Computed values

crystal & symmetry & expt. & method & computed min. direct gap [eV] \\
\hline
MgO & P6$_3$mc, hexagonal & MgO (Fm-3m): band gap = 7.8 eV & HSE03 & 5.008 \\
Hg$_2$MgTe$_3$ & Imm2, orthorhombic & - & HSE & 0.939 \\